Simulation summary

orthorhombic IrGe (space group Pnma, No. 62)
functional: DFT-PBEsol
mean density of states in a window of roughly ±0.2 eV centred on EF: 0.564 states/eV per atom

Zn4HfSiO8 (space group I-4)
functional: MACE-MPA-0 (machine-learned potential)
average volume per atom: 12.9 Å^3/atom

tetragonal Pb2ZrNbO6 (space group P4/mmm, No. 123)
functional: SevenNet-0 (machine-learned potential)
K0: 160 GPa

cubic BiSn (space group Fm-3m, No. 225), -1% [110] uniaxial strain
functional: RPBE
calculated band gap: 0.00 eV

IrPtGeSi (space group Pm), +1.5% biaxial strain in the (001) plane
functional: LAK
calculated band gap: 0.00 eV

tetragonal ScTiN2 (space group P4/mmm, No. 123), P4/mmm ordering, 67% unlike pairs
functional: DFT-PBEsol
average volume per atom: 10.2 Å^3/atom

hexagonal MoSSe (space group P-6m2, No. 187), P-6m2 ordering, 30% unlike pairs
functional: PBE+D3(BJ)
energy per atom referenced to the P-6m2-ordered phase with 35% unlike pairs: 1.532 meV atom⁻¹

GeS, 2D slab
functional: PW91
average electron effective mass: 0.41 m₀

cubic NiFe2 (space group Fm-3m, No. 225)
functional: r2SCAN+rVV10
mean density of states in a window of roughly ±0.2 eV centred on EF: 0.777 states/eV per atom
mean carrier speed at the Fermi energy: 3.474 10⁵ m/s
near-EF spin polarization: -69.20 %
maximum spin magnetic moment on a single atom: 3.064 μ_B

tetragonal RuMo2Pd (space group P4/mmm, No. 123)
functional: AM05
mean density of states in a window of roughly ±0.4 eV centred on EF: 1.013 states/eV per atom

ZrV3O8 (space group P-4m2)
functional: DFT-r2SCAN
remark: doubtful: it includes the strain energy of another functional's geometry
ΔHf: -2.84 eV atom⁻¹

Zn4GeSiO8 (space group I-4)
functional: DFT-PBEsol
calculated minimum direct energy gap: 2.416 eV

inverse spinel Mg2SnO4 (space group Imma)
functional: rigid-ion Morse (force field)
average volume per atom: 11.6 Å^3/atom

CSi5 (space group P3m1)
functional: DFT-PBE
crystallographic density Dx: 2.485 g cm⁻³
average nearest-neighbor distance ⟨dNN⟩: 2.139 Å
a: 3.612 Å
unit-cell edge length c: 9.019 Å
average nearest-neighbor distance at the 4-coordinate C site: 2.099 Å

orthorhombic NbSn2 (space group Fddd, No. 70), +1.2% [001] uniaxial strain
functional: DFT-PBEsol
maximum distance from Nb to its first-shell neighbors: 2.950 Å
mean transverse normal strain: -0.287 %

MoGeSi (space group I4mm), -1.5% uniaxial strain along [001]
functional: DFT-PBE
energy relative to the unstrained structure: 3.513 meV atom⁻¹
stress along the uniaxial loading direction (positive for tension): -5.498 GPa

trigonal MgCdZnO3 (space group P3m1, No. 156), (0001) in-plane biaxial strain of +0.5%
functional: DFT-r2SCAN
average volume per atom: 13.3 Å^3/atom

orthorhombic Li8SiGeO8 (space group Amm2, No. 38), -0.8% [010] uniaxial strain
functional: PET-OMAD-S (machine-learned potential)
energy relative to the unstrained structure: 0.277 meV atom⁻¹
stress along the uniaxial loading direction (positive for tension): -1.171 GPa

Ga2Al2N3As (space group Cm), -0.75% uniaxial strain along [001]
functional: DFT-PBE
a: 12.49 Å
lattice parameter b: 3.389 Å
unit-cell edge length c: 5.849 Å
crystallographic density Dx: 4.680 g cm⁻³
average nearest-neighbor distance ⟨dNN⟩: 2.013 Å
distance from arsenic to the closest atom in its first coordination shell: 2.288 Å

LuIn2Ga (space group P4/mmm)
functional: SevenNet-0 (machine-learned potential)
remark: without LO-TO splitting
highest phonon wavenumber at q = 0 (without LO–TO splitting): 105 cm⁻¹

monoclinic InTe (space group C2/m, No. 12)
functional: PBE+D3(BJ)
average volume per atom: 30.2 Å^3/atom
lab value: InTe (Fm-3m): volume 29.22 Å³/atom (diffraction)

GaTe, 2D slab
functional: DFT-PBE
E_vac − E_VBM: 5.30 eV

Ge3Si5C4 (space group P3m1)
functional: DFT-PBE
ΔHf: 0.43 eV atom⁻¹

cubic YAg4In (space group F-43m, No. 216), (001) in-plane biaxial strain of -1.5%
functional: DFT-PBE
remark: doubtful
mean density of states in a window of roughly ±0.2 eV centred on EF: 0.083 states/eV per atom

trigonal YCu2GaO4 (space group P-3m1, No. 164), constrained to the ScCu2GaO4 lattice
functional: DFT-PBE
calculated band gap: 1.09 eV

tetragonal TaGe2 (space group I4/mmm, No. 139)
functional: DFT-PBE
ΔHf: -0.19 eV atom⁻¹

tetragonal ordered W0.5Mo0.5O3 (space group P4mm, No. 99)
functional: HSE06@PBE
calculated minimum direct energy gap: 1.820 eV

rocksalt ZrN (space group Fm-3m, No. 225), at p = 7.5 GPa
functional: SevenNet-l3i5 (machine-learned potential)
average volume per atom: 11.9 Å^3/atom
lab value: ZrN (Fm-3m) at ambient pressure: volume 11.99 Å³/atom (diffraction)

monoclinic La3AlO6 (space group Pm, No. 6)
functional: SevenNet-l3i5 (machine-learned potential)
lowest optical phonon frequency at Γ (imaginary shown as negative): 80.26 cm⁻¹

zincblende AlAs (space group F-43m, No. 216)
functional: DFT-PBEsol
average volume per atom: 22.9 Å^3/atom
lab value: volume 22.67 Å³/atom (diffraction)

spinel CdIn2O4 (space group Fd-3m, No. 227), (001) in-plane biaxial strain of +0.8%
functional: DFT-PBE
average volume per atom: 14.6 Å^3/atom
lab value: unstrained CdIn2O4 (Fd-3m): volume 13.75 Å³/atom (diffraction)

hexagonal SbTaBi2I2 (space group P-6m2, No. 187)
functional: DFT (LDA)
mean density of states in a window of roughly ±0.2 eV centred on EF: 0.687 states/eV per atom